Benchmark for C3H5ClN2O (P21/c)

Volume. Calculations give 10.24 Å³/atom with r2SCAN+D3(BJ), 10.1 Å³/atom with r2SCAN+rVV10, 10.3 Å³/atom with rVV10 and 10.55 Å³/atom with HSE06+D3. Measurements give 10.48 Å³/atom (173 K, diffraction).